Calculated properties

According to r²SCAN, Se substituting for O in Ni2SiO4 (Fd-3m) (1 in 16) has a net spin magnetisation per cell of 16 Bohr magnetons and a largest atomic spin magnetic moment of 1.701 Bohr magnetons.
At the r²SCAN level, aluminum-site nickel in GdAlO3 perovskite (1/8 substitution) shows a computed maximum gap around the Fermi energy of 1.364 eV and a computed electronic gap between occupied and empty levels of 0.720 eV. Experiment gives undoped GdAlO3 (Pnma) an optical gap of 7.08 eV (host exciton energy).
At the DD-r2SCANH level, monoclinic ordered Mg0.125Cd0.25Zn0.625O (Pm) shows a computed maximum gap around the Fermi energy of 2.452 eV and a computed electronic gap between occupied and empty levels of 2.452 eV.
At the r²SCAN level, a neutral Pd vacancy (site 2 of 4) in MgHf2Pd9 (P4/mmm) (24-atom cell, from the pure elements) shows a ΔE_f of 2.07 eV.
According to PET-OMat-S (machine-learned potential), orthorhombic MgCd2SSe2 (Immm) has a V/N of 21.9 Å³/atom.
According to HSE06, a neutral barium monovacancy in tetragonal BaYIn2 (P4/mmm) (32-site supercell) has an electronic density of states near the Fermi level (within about 0.4 eV) of 0.524 states/eV per atom.
At the HSE06 level, the (11-20) surface of Li2TlAsI6 (R-3) (10.8 Å film) shows an ionization potential of 6.61 eV.
At the PET-MAD-S 1.6 (machine-learned potential) level, a neutral Cs vacancy in CsAgAu2Se2 (C2/m) (36-atom cell, from the pure elements) shows a ΔE_f of 3.15 eV.